crystal; symmetry; system; method; remark; result; measured
AgBi3O4Br2; Amm2; (110) slab, 3.9-Å-thick slab; DFT (r2SCAN); doubtful: it includes the strain energy of another functional's geometry; surface energy 0.5 J/m2; -
Sr2CuO3 (distrontium cuprate); Immm; -; hybrid DFT (HSE06); doubtful: a missing or small moment may come from starting with too little spin, or none; calculated band gap 1.9 eV; band gap 1.5 eV (single-chain cuprate)
Nb2In5; -; film with its surfaces parallel to the (100) planes, ~10 Å thick, outermost In replaced by Ga; hybrid DFT (HSE06); -; density of states within about 0.2 eV of the Fermi level 0.518 states/eV per atom; -
Pb4SeTeS2; Cmmm; -; SevenNet-0 (machine-learned potential); -; highest zone-centre vibration of the computed cell 179.3 cm⁻¹; -
IrNi3Si2; Pmc2_1; -; DFT (r2SCAN); -; "lattice constant a 3.640 Å; lattice constant b 6.915 Å; lattice constant c 5.511 Å"; -
ZrTi5N6; P4/mmm; -; DFT (PBEsol); -; density of states within about 0.4 eV of the Fermi level 0.398 states/eV per atom; -
MgZnNa4Si2Se8; Amm2; -; DFT (r2SCAN); -; volume 27 Å³/atom; -
CrSi (chromium monosilicide); P4/nmm; neutral Cr antisite on the Si site, supercell size: 32 atoms, chemical potential limit: Cr-rich; PET-OMat-S (machine-learned potential); -; formation energy 0.9 eV; -
La2Pt3AgGe4; C222; Sb on the Ge site (site 3 of 3), sublattice concentration 1/12; DFT (PBEsol); -; substitution energy -0.1 eV; -
InAl9Sb10; P1; Sn on the Al site (site 9 of 9), sublattice concentration 1/18; hybrid DFT (HSE06); -; substitution energy 1.4 eV; -
Y3In4; R-3; neutral In vacancy (8-fold site), simulation box of 28 atoms; DFT (PBEsol); -; density of states within about 0.4 eV of the Fermi level 0.683 states/eV per atom; -
palmierite-type strontium orthovanadate; -; Te on the vanadium site, sublattice concentration 1/4; DFT (PBEsol); doubtful; "net spin moment of the cell 0.440 μB; largest spin moment on one atom 0.091 μB"; -
SrAuSbTe3; P21/m; (010) surface, 4.4 Å film; mTASK; -; ionization potential 5.0 eV; -
Ga2S2Te; Cc; (010) slab, 10.4-Å-thick slab; HSEsol; -; ionization potential 6.1 eV; -
Mg2Cd2S3Te; R3m; neutral S vacancy (next to 3 Cd and 1 Mg), simulation box of 32 atoms; DFT (r2SCAN); -; "mean outward shift of the defect site's first shell of neighbours -0.246 Å; largest shift of a host atom 0.279 Å"; -
InAl3Sb4; R3m; (11-20) surface, 4.4 Å film; DFT (LDA); doubtful: it includes the strain energy of another functional's geometry; surface energy 0.6 J/m2; -
Mn3Pd4Zn; I4/mmm; In substituting for Zn, 1 in 4; optPBE-vdW; -; "density of states within about 0.4 eV of the Fermi level 0.413 states/eV per atom; spin polarisation near the Fermi level 2.67 %; net spin moment of the cell 0.529 μB; largest spin moment on one atom 3.877 μB"; -
Zn4SSe3; P-4m2; -; vdW-DF3-opt2; -; "calculated widest gap near the Fermi level 1.312 eV; calculated gap between filled and empty levels 1.312 eV"; -
SrRhSn; P4/nmm; (100) slab, 9.0-Å-thick slab; DFT (r2SCAN); -; work function 3.1 eV; -
Mn4Fe4Co; I4/mmm; -; MEAM (force field); -; "shear modulus (Hill average) 62.77 GPa; Young's modulus (Hill average) 166.6 GPa; elastic constant C11 209.3 GPa; elastic constant C12 134.0 GPa; elastic constant C13 141.3 GPa; elastic constant C33 196.2 GPa"; -
Hf2MnIr; P4/mmm; (110) surface, 9.0 Å film; DFT (r2SCAN); -; surface energy 1.9 J/m2; -
Y8ZnP3Te4; R-3m; -; DFT (r2SCAN); -; density of states within about 0.4 eV of the Fermi level 0.402 states/eV per atom; -
ThRh2B2C; I4/mmm; S substituting for B, 1 in 10; DFT (PBEsol); -; density of states within about 0.4 eV of the Fermi level 0.303 states/eV per atom; -
InGaPAs; R3m; -; vdW-DF-C09; -; calculated gap between filled and empty levels 0.091 eV; -